DFT results

Calculations on Ir2Pd2CoNi3Si4 [No. 38] with SevenNet-0 (machine-learned potential) yield a transverse wave speed c_T in a polycrystalline solid of 1.785 km s⁻¹ and a θ_D from elastic constants of 259.7 K.
With mBEEF, we obtain for Co3Ru [No. 187] a magnetic moment per atom of 1.24 μ_B/atom.
With rev-vdW-DF2, we obtain for Ba3SrGe2O6 [P-3m1] (+1% biaxial strain in the (10-10) plane) a hole conductivity effective mass (directional harmonic mean) of 0.938 mₑ.
Calculations on Cr4InTe8 [No. 216] (spins parallel) with DFT-PBEsol yield a magnetic moment per atom of 0.85 μ_B/atom.
With SG4, we obtain for KIn3As2Se2 [P-4m2] a hole conductivity effective mass (directional harmonic mean) of 0.504 mₑ.
With HSE06+BSE, we obtain for BS [No. 164] a lowest direct exciton binding energy of 0.321 eV, a lowest dipole-allowed exciton energy of 3.828 eV, a photon energy at which the absorption coefficient reaches 10 μm⁻¹ of 3.687 eV, a reflectance at 589 nm of 20.49 % and an optical constant n at 589 nm of 2.654.
With DFT-r2SCAN, we obtain for Sn6C5Si5 [P3m1] a density ρ of 5.178 g/cm^3, an avg. NN distance r_NN of 2.181 Å, an a of 3.685 Å, a unit cell dimension c of 24.90 Å and an average distance from the C site to its 4 nearest neighbors of 2.206 Å.
Calculations on MnGe2SeTe2 [No. 71] with optB88-vdW (remark: not the ground state; doubtful: it includes the strain energy of another functional's geometry) yield an enthalpy of formation of -0.12 eV per atom.
In experiments on CsPbCl3 (Pm-3m), the volume is 35.22 Å³/atom (diffraction). With MACE-MPA-0 (machine-learned potential), we obtain for cubic CsPbCl3 a mean atomic volume of 38.1 A^3/atom.
With DFT-PBEsol, we obtain for YPtAlGe [No. 63] (on the lattice of LaPtAlGe) a calculated VBM–CBM gap of 0.00 eV.
With DFT (LDA), we obtain for BaCaHf2O6 [No. 123] a calculated min. direct gap of 3.624 eV.
Calculations on SrAgTeBr [No. 129] (on the lattice of SrAgTeCl) with r²SCAN0 yield a calculated min. direct gap of 3.306 eV.
With DFT-r2SCAN, we obtain for Ni3Au4 [No. 139] (spins ferromagnetic) a mean density of states in a window of roughly ±0.4 eV centred on E_F of 0.899 states/eV per atom, a spin polarisation near the Fermi level of -24.81 % and a maximum spin magnetic moment on a single atom of 0.669 Bohr magnetons.
With WC, we obtain for La4NiPt3Sn2 [No. 8] (+2% biaxial strain in the (010) plane) a calculated VBM–CBM gap of 0.00 eV.
With PBEsol+D3(BJ), we obtain for BaZnO2 [No. 129] a calculated min. direct gap of 2.706 eV.
Calculations on Ge3Si6C5 [No. 160] (at 1 GPa) with r²SCAN+rVV10 yield a mean density of states in a window of roughly ±0.4 eV centred on E_F of 0.279 states/eV per atom.